formula, space group, system, method, remark, result, experimental value
cubic BaCl2, Fm-3m, -1.5% uniaxial strain along [001], PBE, without LO-TO splitting, highest zone-center phonon 161 cm-1, -
Sc5InN6, Cmmm, -, SevenNet-l3i5 (machine-learned potential), -, shear modulus (Hill average) 122.6 GPa; Young's modulus (Hill average) 304.5 GPa; Poisson's ratio (Hill average) 0.242; longitudinal speed of sound in a polycrystal 8.511 km/s; transverse speed of sound in a polycrystal 4.965 km/s; elastic Debye temperature 720.4 K, -
chalcopyrite CuGaSe2, I-42d, -0.8% biaxial strain in the (001) plane, LDA, without LO-TO splitting, highest zone-center phonon 256 cm-1, "unstrained CuGaSe2 (chalcopyrite, I-42d): highest zone-centre phonon = 273 cm⁻¹ (single crystal, E mode, Raman)"
Mg2 O3 Zn1, Immm, -1% biaxial strain in the (010) plane, PBE, -, static dielectric constant 15, -
B8 Cr1 W1, C2/m, -4.5% biaxial strain in the (100) plane, PET-OMat-S (machine-learned potential), -, "energy relative to the unstrained cell 71.49 meV/atom; mean in-plane stress, positive in tension -34.63 GPa", -
Ag1 Bi1 La1 Sb1, P4/nmm, -, PBE, -, density of states within about 0.2 eV of the Fermi level 0.279 states/eV per atom; shear modulus (Hill average) 30.18 GPa; Young's modulus (Hill average) 77.13 GPa; elastic constant C11 102.9 GPa; elastic constant C12 45.91 GPa; elastic constant C13 42.09 GPa, -
C1 N1 Nb1 V1, P4/mmm, -, RPBE, -, density of states within about 0.2 eV of the Fermi level 0.555 states/eV per atom; mean Fermi velocity 5.266 10⁵ m/s, -
ordered In0.2Ga0.8P, R3m, -, PET-OMat-S (machine-learned potential), -, formation energy -0.4 eV/atom, -
ordered Ga0.5In0.5SbTe3, -, two-dimensional crystal, LDA, -, calculated band gap 0.0 eV, -
Cd2 Pt1, Fm-3m, -, PBEsol, -, bulk modulus 99 GPa, -
galena (PbS), Fm-3m, +2.4% uniaxial strain along [111], GW (G0W0@PBE), -, calculated smallest direct gap 0.821 eV, "unstrained PbS (rocksalt, Fm-3m): smallest direct gap = 0.41 eV (300 K, direct)"
AuBiH4, Cmmm, -, vdW-DF-cx, -, density of states within about 0.2 eV of the Fermi level 0.243 states/eV per atom, -
Fe1 Hg1 O2, Fddd, -, PBE+U, -, largest spin moment on one atom 3.730 μB, -
anatase-type ZrO2, I41/amd, +0.5% uniaxial strain along [001], rigid-ion Morse (force field), -, volume 14 Å³/atom, unstrained ZrO2 (P21/c): volume = 11.74 Å³/atom (diffraction)
tetragonal strontium tin oxide, I4/mcm, +3% biaxial strain in the (100) plane, r2SCAN, -, volume 14 Å³/atom, unstrained SrSnO3 (Pnma): volume = 13.13 Å³/atom (diffraction)
iron platinum (FePt), Pm-3m, -, revTPSS, not the ground state, density of states within about 0.2 eV of the Fermi level 1.193 states/eV per atom; mean Fermi velocity 3.368 10⁵ m/s; spin polarisation near the Fermi level -79.25 %; largest spin moment on one atom 3.012 μB, FePt (P4/mmm): ordered moment = 2.8 μB (for Fe)
Al6 As3 P1 Sb2, Cm, at 4 GPa, PBE, doubtful, hole mass (harmonic mean over directions) 0.352 m_e, -
half-Heusler TaFeSb, F-43m, +1.5% uniaxial strain along [110], LDA, doubtful, hole mass (harmonic mean over directions) 0.948 m_e, -
L12 MnZn3, -, spins ferromagnetic, PBE, -, magnetic moment 0.7 μB/atom, -
Li2Sr, Fd-3m, -, PBEsol, -, density 1.796 g/cm³; mean distance to the nearest neighbour 3.398 Å; lattice constant a 9.088 Å; mean distance from the Sr site to its 16 nearest neighbours 3.810 Å, -
Na2SnMn3O8, Cmc21, -, PBE+U, -, volume 12 Å³/atom, -
Ga5AlAs6, P3m1, -, PBE, -, lattice constant a 4.076 Å; lattice constant c 19.94 Å; density 4.776 g/cm³; mean distance to the nearest neighbour 2.493 Å; shortest distance from Al to its first shell of neighbours 2.483 Å; longest distance from Al to its first shell of neighbours 2.488 Å, -
yttrium(III) oxide (Y2O3), Pbcn, on the lattice of In2O3, MACE-MPA-0 (machine-learned potential), -, bulk modulus 238 GPa, "unstrained Y2O3 (Ia-3): bulk modulus = 149.5 GPa (single crystal, Brillouin scattering)"
ordered PbGe0.5Si0.5O4, Cmm2, -, PBEsol, -, lowest optical phonon at the zone centre (negative if imaginary) 73.45 cm⁻¹, -